Simulation summary

formula & symmetry & case & lab value & method & remark & result \\
\hline
ZnBa$_{2}$Sb$_{2}$ & Ibam, #72 & - & - & Boltzmann equation in r2SCAN & - & relative coherence contribution to the lattice thermal conductivity at 300 K (BTE, r2SCAN) 6.77 %; κ$_{ph}$ anisotropy ratio (max/min, 300 K, r2SCAN-BTE) 1.41; lowest principal lattice thermal conductivity at 300 K from the phonon Boltzmann equation with r2SCAN force constants 1.20 W m⁻¹ K⁻¹; average relative linewidth ⟨Γ/ω⟩ at 300 K from the r2SCAN phonon Boltzmann equation 1.88 %; average κ$_{L}$ at 300 K (BTE, r2SCAN) 1.45 W m⁻¹ K⁻¹ \\
tapiolite-(Mn) (Ta$_{2}$MnO$_{6}$) & - & - & - & Boltzmann equation in r2SCAN & without scattering by spins & κ$_{ph}$ anisotropy ratio (max/min, 300 K, r2SCAN-BTE) 1.16; lowest principal lattice thermal conductivity at 300 K from the phonon Boltzmann equation with r2SCAN force constants 5.87 W m⁻¹ K⁻¹; isotropic average of the lattice thermal conductivity at 300 K at the r2SCAN level 6.5 W m⁻¹ K⁻¹ \\
half-Heusler SnRhTa & - & - & - & AMSET without the carriers' screening of phonons (r2SCAN's bands fitted to HSE06's, with spin-orbit coupling) & - & p-type carrier mobility at 600 K computed with AMSET 15 cm²/(V s); p-type PF_max (AMSET, 600 K) 69.8 μW/(cm K²); thermoelectric power from AMSET for 10¹⁹ holes/cm³ at 600 K 552 μV/K; peak p-type ZT at 600 K with an assumed lattice thermal conductivity 1.42; AMSET-calculated p-type mobility at 600 K along the axis with the second-highest mobility 15 cm²/(V s); inverse hole lifetime due to polar phonons in the impurity-free crystal at 600 K 72.3 per ps \\
ErKTe$_{2}$ & R$\bar{3}$m, #166 & - & - & an optimally tuned hybrid & 4f levels left out & theoretical bandgap 2.59 eV \\
WNb$_{2}$Ba$_{4}$O$_{12}$ & R$\bar{3}$m, #166 & - & - & r2SCAN & - & bulk modulus 114 GPa \\
Sn$_{3}$Cd$_{2}$O$_{8}$ & C2/m, #12 & wavelength: 300, thickness: 2000, diameter: 80, bias: 5, gap: HSE06, bands: semilocal & - & HSE06, with r2SCAN's spin-orbit correction & - & theoretical band gap energy E$_{g}$ of the photodiode material 2.91 eV \\
In$_{2}$MgPm & Fm$\bar{3}$m, #225 & - & - & r2SCAN+rVV10 & - & modulus of rigidity (G) 11 GPa; elastic modulus 32 GPa \\
MAB phase Mn2AlB2 & Cmmm & (101) surface & - & r2SCAN & - & surface energy 2.12 J/m² \\
Ta$_{2}$SnSe$_{4}$ & Imm2, #44 & - & - & r2SCAN+rVV10 & - & E$_{f}$ -0.76 eV per atom \\
Ga$_{2}$BaSe$_{4}$ & Cccm, #66 & - & - & Boltzmann equation in r2SCAN & - & relative coherence contribution to the lattice thermal conductivity at 300 K (BTE, r2SCAN) 4.09 %; lattice thermal conductivity anisotropy κ$_{max}$/κ$_{min}$ at 300 K (r2SCAN) 2.96; lattice thermal conductivity along the least conductive direction at 300 K (r2SCAN) 1.37 W m⁻¹ K⁻¹; r2SCAN average phonon linewidth-to-frequency ratio at 300 K 1.6 %; average κ$_{L}$ at 300 K (BTE, r2SCAN) 2.34 W m⁻¹ K⁻¹ \\
V$_{3}$Mn$_{2}$O$_{8}$ & C2/m, #12 & - & - & r2SCAN+rVV10 & - & largest site-resolved magnetic moment 4.00 μB; magnetization 0.00 T; lowest energy among non-FM spin configurations, referenced to FM -6 meV per magnetic atom \\
AlTlF$_{4}$ & P4/mmm, #123 & - & volume 14.23 Å³/atom (diffraction) & r2SCAN+rVV10 & - & mean atomic volume 13.7 Å³/atom \\